{"compound": "BaSrTe2", "space_group": "#166", "method": "DFT (r2SCAN)", "theoretical lowest direct band-gap energy E_dir [eV]": 2.576}
{"compound": "SrMg3Ga", "space_group": "#63", "method": "PET-MAD-S 1.6 (machine-learned potential)", "V/N [A^3/atom]": 26.7}
{"compound": "Ca2NH", "space_group": "P-3m1", "method": "DFT (r2SCAN)", "remark": "without LO-TO splitting", "ω_max(Γ) [cm^-1]": 785}
{"compound": "cubic cerium(IV) oxide", "system": "biaxially strained by -1% in the (001) plane", "experiment": "unstrained CeO2 (fluorite, Fm-3m): highest zone-centre phonon 465 cm⁻¹", "method": "DFT (PBEsol)", "remark": "without LO-TO splitting", "ω_max(Γ) [cm^-1]": 452}
{"compound": "disodium selenate", "space_group": "#121", "method": "hybrid DFT (HSE06)", "theoretical E_gap [eV]": 5.84}
{"compound": "Ba2SeH2", "space_group": "I4/mmm", "system": "+1% biaxial strain in the (100) plane", "method": "HISS", "theoretical E_gap [eV]": 3.19}
{"compound": "SrCaNCl", "space_group": "R3m", "method": "hybrid DFT (HSE06)", "theoretical E_gap [eV]": 3.19}
{"compound": "LaIr2B2N", "space_group": "I4/mmm", "system": "-0.8% uniaxial strain along [001]", "method": "DFT-LDA", "DOS within ~0.2 eV of EF [states/eV per atom]": 0.177, "strain energy [meV per atom]": 0.642, "uniaxial stress σ (positive in tension) [GPa]": -1.969}
{"compound": "CsAg2F3", "space_group": "#71", "method": "WC", "me* [m0]": 0.42}
{"compound": "InSn", "space_group": "#59", "experiment": "InSn (phase not stated): band gap 0 eV (a metal, no gap)", "method": "hybrid DFT (HSE06)", "theoretical E_gap [eV]": 0.00}
{"compound": "YPd2Ge2", "space_group": "#139", "system": "uniaxial [100] strain of -0.5%", "method": "DFT (r2SCAN)", "remark": "without LO-TO splitting", "ω_max(Γ) [cm^-1]": 263}
{"compound": "β-cristobalite-type germanium oxide", "space_group": "#122", "system": "uniaxial [001] strain of +1.2%", "experiment": "unstrained GeO2 (rutile, P42/mnm): band gap 4.68 eV", "method": "DFT (PBEsol)", "theoretical E_gap [eV]": 3.75}
{"compound": "TiPd2", "space_group": "#139", "system": "uniaxial [100] strain of +2%", "method": "DFT (PBEsol)", "DOS within ~0.2 eV of EF [states/eV per atom]": 0.618, "average vF [10⁵ m/s]": 3.440, "uniaxial stress σ (positive in tension) [GPa]": -2.581}
{"compound": "WMo6", "space_group": "#166", "method": "vdW-DF-cx", "V/N [A^3/atom]": 15.4}
{"compound": "CdScSbTe", "space_group": "R3m", "method": "hybrid DFT (HSE06)", "V/N [A^3/atom]": 35.6}
{"compound": "Sr2Mg2SiGe", "space_group": "P4mm", "method": "DFT-LDA", "V/N [A^3/atom]": 24.7}
{"compound": "ZnPbAs2", "space_group": "#160", "method": "DFT (PBEsol)", "remark": "without LO-TO splitting", "ω_max(Γ) [cm^-1]": 225}
{"compound": "Mg2CdI6", "space_group": "C2/m", "method": "r2SCAN+D3(BJ)", "heat of formation [eV atom⁻¹]": -1.30}
{"compound": "NbTa3Si2", "space_group": "#42", "method": "r2SCAN+SOC", "V/N [A^3/atom]": 16.1}
{"compound": "RbK5P2", "space_group": "#156", "system": "biaxially strained by -1.5% in the (0001) plane", "method": "DFT (PBEsol)", "frequency of the lowest Γ-point optical mode (negative values denote imaginary frequencies) [cm^-1]": 53.48}
{"compound": "Ti5Zr", "space_group": "#189", "method": "SCAN+rVV10", "remark": "doubtful: it includes the strain energy of another functional's geometry", "heat of formation [eV atom⁻¹]": 0.03}
{"compound": "InGa2AlAs4", "space_group": "#25", "system": "biaxially strained by +1.6% in the (100) plane", "method": "hybrid DFT (HSE06)", "theoretical E_gap [eV]": 0.99}
{"compound": "MgLaAuGa", "space_group": "#216", "method": "hybrid DFT (HSE06)", "average vF [10⁵ m/s]": 7.678, "VRH shear modulus G [GPa]": 18.81, "aggregate Young's modulus Y (VRH) [GPa]": 51.53, "C11 [GPa]": 90.83, "C12 [GPa]": 53.58, "C44 [GPa]": 18.93}
{"compound": "Ta2AuMg", "space_group": "#123", "method": "DFT (r2SCAN)", "V/N [A^3/atom]": 18.0}
{"compound": "scandium monosulphide", "space_group": "#187", "experiment": "ScS (Fm-3m): volume 17.23 Å³/atom (diffraction)", "method": "DFT (PBEsol)", "V/N [A^3/atom]": 17.5}
{"compound": "RuNi", "space_group": "#156", "method": "DFT (PBEsol)", "DOS within ~0.2 eV of EF [states/eV per atom]": 1.499, "intraband plasma frequency ωp (isotropic average) [eV]": 6.090, "Drude ħω_p (ab-plane component) [eV]": 6.723, "ωp ∥ c [eV]": 4.569, "ρ × λ (directional average) [10⁻¹⁶ Ω m²]": 5.180, "bulk resistivity × MFP, basal plane [10⁻¹⁶ Ω m²]": 4.308}
{"compound": "VFeCoSn", "space_group": "F-43m", "method": "DFT (PBEsol)", "frequency of the lowest Γ-point optical mode (negative values denote imaginary frequencies) [cm^-1]": 157.6}
{"compound": "ZnN6", "space_group": "#5", "system": "biaxially strained by -1.6% in the (001) plane", "method": "hybrid DFT (HSE06)", "theoretical E_gap [eV]": 4.87}
{"compound": "Hf5Ni3", "space_group": "#123", "method": "PBEsol+SOC", "DOS within ~0.2 eV of EF [states/eV per atom]": 0.918}
{"compound": "SrCaPd2O6", "space_group": "Amm2", "method": "DFT (PBEsol)", "transverse wave speed cT in a polycrystalline solid [km s⁻¹]": 3.421, "elastic Debye temperature θD [K]": 502.6}
{"compound": "SrGa2H6", "space_group": "#160", "method": "r2SCAN+rVV10", "V/N [A^3/atom]": 14.7}
{"compound": "Sr2CaSbCl3", "space_group": "#123", "method": "DFT-LDA", "remark": "doubtful: it includes the strain energy of another functional's geometry", "heat of formation [eV atom⁻¹]": -2.02}